Calculated properties

- Al3PAs2 (Imm2): LDA volume 21.5 Å³/atom
- orthorhombic GeSbSe (Pnna), under biaxial strain of -0.75% in the (001) plane: PET-OMAD-S+D3(BJ) (machine-learned potential) volume 26.5 Å³/atom
- tetragonal W2Ge3C5 (I-4m2): PBEsol volume 12.3 Å³/atom
- trigonal Cu2NCl (P3m1): PET-OMat-S (machine-learned potential) volume 14.8 Å³/atom
- cubic NaSb (Fm-3m): PET-OMat-S (machine-learned potential) volume 31.0 Å³/atom; vs observed: NaSb (P21/c): volume 29.80 Å³/atom (diffraction)
- rhombohedral PbSnS2 (R-3m): PBE volume 25.9 Å³/atom
- Hf7CN6 (R-3m), -2% biaxial strain in the (0001) plane: r2SCAN volume 11.3 Å³/atom
- rock-salt silver monofluoride: SCAN volume 14.7 Å³/atom; vs observed: volume 14.89 Å³/atom (diffraction)
- La3Ti2AlO9 (P-3m1): MACE-MPA-0 (machine-learned potential) volume 11.9 Å³/atom
- SnSi7 (P3m1), +2.4% uniaxial strain along [0001]: SCAN volume 22.0 Å³/atom
- trigonal TiSeTe (P-3m1): PBE+D3(BJ) volume 23.5 Å³/atom
- cubic SiTi (Fm-3m), under biaxial strain of -0.5% in the (001) plane: r2SCAN volume 16.3 Å³/atom
- MnP-type iridium monosilicide: PBEsol volume 14.0 Å³/atom; vs observed: volume 13.99 Å³/atom (diffraction)
- Nb2CN (P4/mmm): PBEsol volume 10.7 Å³/atom
- tetragonal Sr2MoCrO6 (P4/mmm), under biaxial strain of -1% in the (001) plane: LDA (remark: not the ground state) volume 11.3 Å³/atom
- monoclinic In3GaP4 (Cm), uniaxially strained by -1% along [001]: PET-MAD-S 1.6 (machine-learned potential) volume 24.2 Å³/atom
- MnFeCo2Ni4 (Pmm2): PET-OMat-S (machine-learned potential) volume 11.1 Å³/atom
- hexagonal Mn2IrCoGe2 (P-6m2), under biaxial strain of +2% in the (0001) plane: r2SCAN (remark: doubtful) volume 14.3 Å³/atom
- trigonal CdZnSSe (P3m1): vdW-DF-cx volume 23.6 Å³/atom
- rhombohedral Li2TaSbO6 (R3), under biaxial strain of +1.2% in the (11-20) plane: PBEsol volume 10.6 Å³/atom
- monoclinic Zn3SSeTe (Cm), uniaxially strained by -2.4% along [010]: PBE volume 23.8 Å³/atom
- NbCoSi (P-62m): PBEsol volume 13.1 Å³/atom
- orthorhombic NbW3Se8 (Pmm2), uniaxially strained by +3.6% along [100]: PBE+D3(BJ) volume 20.6 Å³/atom
- GeSiO4 (Imm2), at 7.5 GPa: PBE volume 15.8 Å³/atom
- orthorhombic AuAlH4 (Cmmm): rev-vdW-DF2 volume 11.1 Å³/atom
- orthorhombic Ga3AlN4 (Cmmm): PBE volume 9.4 Å³/atom
- tetragonal lithium calcium silicate (Li2CaSiO4) (I-42m): r2SCAN volume 10.2 Å³/atom; vs observed: volume 10.33 Å³/atom (diffraction)
- full-Heusler LiIrGa2, under biaxial strain of +3% in the (001) plane: PBEsol volume 13.9 Å³/atom; vs observed: unstrained LiIrGa2 (Fm-3m): volume 13.53 Å³/atom (diffraction)
- Sr2Hg4TlIn (R-3m), -2.4% uniaxial strain along [0001]: PBEsol volume 25.9 Å³/atom
- cubic barium tin oxide (Pm-3m): r2SCAN+rVV10 volume 14.1 Å³/atom; vs observed: volume 13.87 Å³/atom (diffraction)
- Hf2Ni2Sn (P4/mbm): PBE volume 17.0 Å³/atom
- 4H-silicon carbide, under biaxial strain of +1.5% in the (0001) plane: PBE volume 10.8 Å³/atom; vs observed: unstrained SiC (R3m): volume 10.33 Å³/atom (diffraction)